First-principles data

We ran HSE06@PBE on the (100) surface of CdZnO2 in Pmn21 (8.5 Å film) and found that its E_vac − E_CBM is 4.90 eV. When a (11-20)-oriented surface of wurtzite aluminum arsenide (8.0-Å-thick slab) is calculated with DFT (PBEsol), the E_vac − E_CBM is 3.93 eV. In the lab, AlAs (F-43m) shows an electron affinity of 3.5 eV (300 K). When a (11-20)-oriented surface of Al5P2As3 in R3m, no. 160 (4.0-Å-thick slab) is calculated with DFT (PBE), the E_vac − E_CBM is 3.71 eV. We ran r2SCAN+rVV10 on a 2D sheet of GeBiSbTe4 in R3m, no. 160 (1 layer thick) (remark: doubtful) and found that its E_vac − E_CBM is 4.16 eV. We ran r2SCAN+rVV10 on a 2D sheet of tungsten disulfide in P63/mmc, no. 194 (3L) and found that its E_vac − E_CBM is 4.07 eV. Experiment gives WS2 (R3m) an electron affinity of 3.62 eV (film, 1 layer, inverse photoemission with UPS). We ran DFT (PBE) on a 2D sheet of arsenic selenide in C2/m, no. 12 (1 layer thick) and found that its E_vac − E_CBM is 4.34 eV. We ran DFT (PBE) on a (10-10)-oriented surface of wurtzite magnesium telluride (12.0-Å-thick slab) and found that its E_vac − E_CBM is 3.40 eV. We ran DFT-LDA on the (11-20) surface of Al2AsP in P3m1 (11.9 Å film) and found that its E_vac − E_CBM is 4.02 eV. We ran HSE06@PBE on a (001)-oriented surface of SiGe in C2/c, no. 15 (8.3 Å film with H-terminated surfaces) and found that its E_vac − E_CBM is 3.24 eV. We ran HSE03 on a (010)-oriented surface of titanium dioxide in Pnma, no. 62 (3.8-Å-thick slab) and found that its E_vac − E_CBM is 3.89 eV. When TiO2 (phase not stated) is measured, the electron affinity is 3.9 eV. We ran HSE06@PBE on a (10-11)-oriented surface of rubidium monoxide in R-3m, no. 166 (14.6-Å-thick slab) (remark: doubtful: the step to a band edge, which was taken from another method's bands, may not hold here) and found that its E_vac − E_CBM is 1.34 eV. We ran r2SCAN meta-GGA on a (100)-oriented surface of Al2Sc3N5 in C2/m, no. 12 (10.4-Å-thick slab) and found that its E_vac − E_CBM is 3.18 eV. We ran optB88-vdW on a (11-20)-oriented surface of BaHfSbBi in R3m, no. 160 (4.4-Å-thick slab) and found that its E_vac − E_CBM is 3.41 eV. When a (001)-oriented surface of Hg3O2Cl2 in P21/c, no. 14 (9.6-Å-thick slab) is calculated with PBE+D3 (remark: doubtful: the cells may differ in a second way, such as a distortion that only some of them made, so their differences needn't come from the stated change), the E_vac − E_CBM is 5.23 eV. When tellurium-site sulfur (STe) (site 3 of 3) in a sheet of Sb4Se3Te3 (sublattice concentration 1/6) is calculated with TPSS (remark: doubtful), the E_vac − E_CBM is 4.68 eV. We ran AM05 on a (11-20)-oriented surface of K5Cl3Br2 in R-3m, no. 166 (4.5-Å-thick slab) and found that its E_vac − E_CBM is 0.54 eV. We ran r2SCAN meta-GGA on a (001)-oriented surface of Cu2LiF5 in Cmcm, no. 63 (4.9-Å-thick slab) and found that its E_vac − E_CBM is 6.55 eV. When the (100) surface of SnPb3Se2Te2 in C2/m (14.4 Å film) is calculated with DFT (PBE), the E_vac − E_CBM is 3.59 eV. We ran r2SCAN meta-GGA on Br substituting for Cl in a sheet of CdCl2 (1 in 24) and found that its E_vac − E_CBM is 3.73 eV. We ran PBE+D3(BJ) on a 2D sheet of indium monosulfide in P63/mmc, no. 194 (1 layer thick) and found that its E_vac − E_CBM is 4.55 eV. We ran DFT (PBEsol) on a (11-20)-oriented surface of GeSi3C3Sn in R3m, no. 160 (8.4-Å-thick slab) and found that its E_vac − E_CBM is 4.49 eV. We ran r2SCAN meta-GGA on the (110) surface of Mg3Zn2O5 in I4/mmm (4.3 Å film) and found that its E_vac − E_CBM is 2.70 eV. We ran r2SCAN+rVV10 on the (11-20) surface of MgSnN2 in R3m (5.1 Å film) and found that its E_vac − E_CBM is 4.78 eV. We ran PBE+D3 on a 2D sheet of aluminium chloride in C2/m, no. 12 (3L) and found that its E_vac − E_CBM is 2.53 eV. We ran DFT-LDA on a (11-20)-oriented slab of AlGaN2 (approximately 8 Å thick, with In on the outermost Al sites) and found that its E_vac − E_CBM is 4.43 eV. When a sheet of Ga2TeS is calculated with DFT (PBEsol) (remark: doubtful), the E_vac − E_CBM is 4.45 eV. When a (001)-oriented surface of silicon in C2/m, no. 12 (20.4 Å film with H-terminated surfaces) is calculated with revPBE, the E_vac − E_CBM is 3.97 eV. When a 2D sheet of Sn4Se3S5 in Cm, no. 8 (1 layer thick) is calculated with HSE06@PBE (remark: doubtful), the E_vac − E_CBM is 5.11 eV. We ran PBEsol+D3(BJ) on a (11-20)-oriented surface of Ga2PAs in P3m1, no. 156 (5.9-Å-thick slab) and found that its E_vac − E_CBM is 4.54 eV. We ran HSE06@PBE on a (11-20)-oriented slab of GaInN2 (approximately 8 Å thick, indexed in the unit cell of the ordered structure) and found that its E_vac − E_CBM is 4.45 eV. When a sheet of Sn3S2Te3Se is calculated with DFT (PBEsol) (remark: doubtful), the E_vac − E_CBM is 5.36 eV. When a (11-20)-oriented surface of Al3P2As in P3m1, no. 156 (7.8-Å-thick slab) is calculated with DFT (PBEsol), the E_vac − E_CBM is 4.44 eV.